Calculated properties

Calculations on HfSSe [#156] (at 6 GPa) with optB88-vdW yield a volume of 21.1 Å³ per atom.
With rVV10, we obtain for Hf₂PtSSe₅ [#156] (at 4 GPa) a volume of 22.1 Å³ per atom.
Calculations on O₂SrZn [#166] (at 3 GPa) with PET-OMAD-S (machine-learned potential) yield a volume of 17.6 Å³ per atom. As measured, O2SrZn (Pnma) at ambient pressure has a volume of 13.90 Å³/atom (diffraction).
Calculations on Mg₂NiPd [#225] with PBEsol yield a volume of 14.6 Å³ per atom.
With optB88-vdW, we obtain for ClLuMoO₄ [#2] a volume of 16.9 Å³ per atom.
Calculations on SnTe [#194] with HSE03 yield a volume of 32.8 Å³ per atom. As measured, SnTe (Fm-3m) has a volume of 31.55 Å³/atom (diffraction).
With HSE06, we obtain for HfNb3Ru2Zn2 [I4mm] a volume of 16.3 Å³ per atom.
Calculations on NiPd₂Sn [#225] with MACE-MPA-0 (machine-learned potential) yield a volume of 15.5 Å³ per atom.
Calculations on ordered Ge₀.₁Sn₀.₉ [#160] (+1.5% biaxial strain in the (0001) plane) with LDA yield a volume of 32.6 Å³ per atom.
Calculations on CdMgAsO4F [C2/c] with PBEsol yield a volume of 12.0 Å³ per atom.
With r2SCAN, we obtain for AuLaO₂S [#4] a volume of 20.4 Å³ per atom.
Calculations on In2S2BrI [Pmm2] with r2SCAN+D3(BJ) yield a volume of 28.6 Å³ per atom.